DFT results

Crystal & Symmetry & System & Method & Remark & Result & experiment \\
\hline
TaZrN2 & P-6m2, No. 187 & - & DFT (r2SCAN) & - & second-order elastic constant C13 160.6 GPa; second-order elastic constant C33 592.5 GPa; second-order elastic constant C44 140.8 GPa; direction-averaged Drude plasma frequency 4.414 eV; in-plane Drude plasma frequency 3.588 eV; free-carrier plasma energy in the c direction 5.719 eV & - \\
HfNbC2 & P4/mmm & - & DFT (PBEsol) & - & K0 288 GPa & - \\
MoTiN2 & Imm2, No. 44 & - & r2SCAN+rVV10 & without LO-TO splitting & ω_max(Γ) 634 1/cm & - \\
InGaSb2 & P4/mmm & - & PBE+SOC & doubtful & mean Fermi velocity ⟨vF⟩ 9.161 10⁵ m/s & - \\
fcc Ir & Fm-3m & +3% biaxial strain in the (001) plane & optB86b-vdW & - & DOS near EF (about ±0.2 eV) 1.022 states/eV per atom; mean Fermi velocity ⟨vF⟩ 7.227 10⁵ m/s; direction-averaged Drude plasma frequency 10.11 eV; in-plane Drude plasma frequency 10.23 eV; free-carrier plasma energy in the c direction 9.866 eV; direction-averaged resistivity scaling figure of merit (ρ0λ) 3.791 10⁻¹⁶ Ω m² & Ir (Fm-3m): product of resistivity and mean free path 3.8 10⁻¹⁶ Ω m² (film, 295 K, by Fuchs' model, Fuchs-Sondheimer fit of resistivity against thickness) \\
ZrTiHf2N4 & I-4m2, No. 119 & - & PET-MAD-S 1.6 (machine-learned potential) & - & ΔEf -1.93 eV atom⁻¹ & - \\
Be & P63/mmc, No. 194 & uniaxially strained by +1.2% along [0001] & DFT (LDA) & - & c-axis resistivity scaling figure of merit (ρ0λ) 26.97 10⁻¹⁶ Ω m² & - \\
YLaO3 & P3m1, No. 156 & P = 1.5 GPa & DFT (PBEsol) & without LO-TO splitting & ω_max(Γ) 497 1/cm & - \\
ZrMo3N4 & P-6m2, No. 187 & - & DFT (r2SCAN) & - & minimum optical phonon frequency ω_min at the Γ point (imaginary modes negative) 97.85 1/cm & - \\
B3PAsSb & Imm2, No. 44 & - & DFT (PBEsol) & - & minimum optical phonon frequency ω_min at the Γ point (imaginary modes negative) 136.5 1/cm; mean phonon thermal conductivity κph at a temperature of 300 K 177.1 W m-1 K-1; isotropic average of the lattice thermal conductivity tensor at 300 K in the absence of isotopic disorder 211.0 W m-1 K-1 & - \\
Pb2BaAs2 & P-3m1, No. 164 & - & PET-OMAD-S (machine-learned potential) & - & volume 31.6 Å^3/atom & - \\
zincblende InP & F-43m, No. 216 & P = 8 GPa & SCAN & - & CBM effective mass 0.10 m0 & InP (zincblende, F-43m) at ambient pressure: electron mass 0.08 m_e (298 K) \\